{"formula": "trigonal SnHfS4", "sg": "P-3m1", "xc": "HSE06+D3(BJ)", "remark": "doubtful: it includes the strain energy of another functional's geometry", "formation energy from the elements [eV per atom]": -1.2}
{"formula": "MgZn3Se4", "sg": "P3m1", "xc": "r2SCAN", "remark": "without LO-TO splitting", "top zone-centre optical mode [1/cm]": 321}
{"formula": "monoclinic ordered Cs0.5K0.5HS", "sg": "Pm", "case": "+1% equibiaxial strain in (100)", "xc": "optB88-vdW", "E_strain [meV per atom]": 0.487, "avg. in-plane stress (+ = tension) [GPa]": 0.265}
{"formula": "monoclinic Sc3Se2S2", "sg": "C2/m", "case": "+1% equibiaxial strain in (001)", "xc": "MACE-MPA-0 (machine-learned potential)", "frequency of the lowest Γ-point optical mode (negative values denote imaginary frequencies) [1/cm]": 83.44}
{"formula": "Nb2WVC4", "sg": "Cm", "xc": "PBEsol", "volume [Å³ per atom]": 11}
{"formula": "monoclinic ordered MgSiP0.5Sb1.5", "sg": "C2", "xc": "PBEsol", "frequency of the lowest Γ-point optical mode (negative values denote imaginary frequencies) [1/cm]": 48.89}
{"formula": "WMo2Si6", "sg": "C222", "xc": "r2SCAN", "remark": "doubtful: the gap is so narrow that the bands may be crossed or inverted", "computed lowest direct bandgap [eV]": 0.687}
{"formula": "hexagonal cesium bromide (CsBr)", "sg": "P6_3/mmc", "case": "starting from the P63/mmc structure", "xc": "PET-OMAD-S (machine-learned potential)", "volume [Å³ per atom]": 46}
{"formula": "CoMnCr4Se8", "sg": "F-43m", "xc": "r2SCAN", "remark": "not the ground state", "formation energy from the elements [eV per atom]": -0.8}
{"formula": "orthorhombic CuPt3Mo4", "sg": "Cmm2", "xc": "r2SCAN", "formation energy from the elements [eV per atom]": -0.2}
{"formula": "tetragonal tin carbide (SnC)", "sg": "P4_2/mnm", "case": "ε_[001] = -0.5%, uniaxial", "xc": "MACE-MPA-0 (machine-learned potential)", "volume [Å³ per atom]": 17}
{"formula": "orthorhombic InZrSc", "sg": "Cmcm", "xc": "r2SCAN", "a [Å]": 5.037, "cell parameter along the b axis [Å]": 8.728, "lattice parameter c [Å]": 6.152, "mass per unit volume [g/cm3]": 6.165, "average nearest-neighbour interatomic distance [Å]": 2.964, "average distance from Zr to its 14 nearest neighbors [Å]": 3.260}
{"formula": "cubic In2Pd", "sg": "Fm-3m", "xc": "r2SCAN", "a [Å]": 6.406, "mass per unit volume [g/cm3]": 8.491, "average nearest-neighbour interatomic distance [Å]": 2.774, "average distance from In to its 4 nearest neighbors [Å]": 2.774}
{"formula": "rhombohedral TiScP2", "sg": "R-3m", "case": "pressurized to 20 GPa", "xc": "r2SCAN", "volume [Å³ per atom]": 15}
{"formula": "tetragonal Ag2MgSiTe4", "sg": "I-42m", "case": "-1% equibiaxial strain in (100)", "xc": "r2SCAN", "E_strain [meV per atom]": 0.838, "avg. in-plane stress (+ = tension) [GPa]": -0.434}
{"formula": "tetragonal GaCu2BTe4", "sg": "I-4", "case": "ε_[100] = -1%, uniaxial", "xc": "B3PW91", "computed lowest direct bandgap [eV]": 2.094}
{"formula": "trigonal WSnBaO6", "sg": "P312", "xc": "MS1", "volume [Å³ per atom]": 16}
{"formula": "TiPtTe4", "sg": "P-3m1", "xc": "HSE06", "mean density of states in a window of roughly ±0.2 eV centred on E_F [states/eV per atom]": 0.286}
{"formula": "tetragonal zinc silicon arsenide (ZnSiAs2)", "sg": "I-42d", "case": "keeping the ZnSiP2 lattice", "xc": "HSE06", "computed lowest direct bandgap [eV]": 1.488, "lab value": "unstrained ZnSiAs2 (chalcopyrite, I-42d): smallest direct gap = 2.13 eV (300 K, A transition, pseudodirect material)"}
{"formula": "1T-niobium ditelluride", "xc": "optB86b-vdW", "volume [Å³ per atom]": 26, "lab value": "NbTe2 (C2/m): volume = 26.20 Å³/atom (diffraction)"}
{"formula": "monoclinic Na2Te5", "sg": "C2/m", "xc": "PET-OMat-S (machine-learned potential)", "formation energy from the elements [eV per atom]": -0.4}
{"formula": "trigonal In2SrH2", "sg": "P-3m1", "xc": "PBEsol", "compression modulus [GPa]": 40}
{"formula": "tetragonal NiRh", "sg": "P4/mmm", "xc": "PBEsol", "phonon contribution to the basal-plane electrical resistivity at room temperature [micro-ohm cm]": 6.809, "phonon resistivity ρ_ph parallel to c at room temperature [micro-ohm cm]": 7.186, "electron-phonon coupling constant λ": 0.312, "conduction-electron mean free path at room temperature [nm]": 6.646, "lab value": "Ni0.5Rh0.5 (alloy, Fm-3m): resistivity = 40.9 μΩ cm"}
{"formula": "PdNi2Al", "sg": "P4/mmm", "xc": "rMS-RPBEl", "mean density of states in a window of roughly ±0.2 eV centred on E_F [states/eV per atom]": 0.581, "average Fermi velocity [10⁵ m/s]": 3.224, "spin polarization near the Fermi level [%]": -63.59, "largest single-site spin moment (m_max) [μB]": 0.436}
{"formula": "tetragonal SnMgRb2Se4", "sg": "I-4", "xc": "PET-OMAD-S (machine-learned potential)", "remark": "without LO-TO splitting", "top zone-centre optical mode [1/cm]": 299}
{"formula": "monoclinic ThLi2Rb2O4", "sg": "C2/m", "case": "+0.75% equibiaxial strain in (010)", "xc": "MACE-MPA-0 (machine-learned potential)", "volume [Å³ per atom]": 17}
{"formula": "trigonal TaHf2Se4Te2", "sg": "P3m1", "xc": "HSE06+D3(BJ)", "formation energy from the elements [eV per atom]": -1.1}
{"formula": "MgCd2ZnS4", "sg": "R3m", "xc": "r2SCAN+D4", "remark": "without LO-TO splitting", "top zone-centre optical mode [1/cm]": 382}
{"formula": "alpha-B", "sg": "R-3m", "case": "-1.2% biaxial strain in the (0001) plane", "xc": "r2SCAN+D4", "ε(0)": 9, "lab value": "unstrained B (β-rhombohedral, R-3m): static permittivity = 10.6"}
{"formula": "trigonal ordered Na0.5K0.5Se0.5S0.5", "sg": "P3m1", "xc": "LDA", "hole eff. mass (directional harmonic avg.) [m0]": 1.271}
{"formula": "A15 molybdenum", "xc": "HSE06", "computed energy gap [eV]": 0.0, "lab value": "Mo (Im-3m): band gap = 0 eV (a metal, no gap)"}
{"formula": "tetragonal europium digermanide (EuGe2)", "sg": "I4/mmm", "xc": "PBEsol", "remark": "without LO-TO splitting", "top zone-centre optical mode [1/cm]": 236}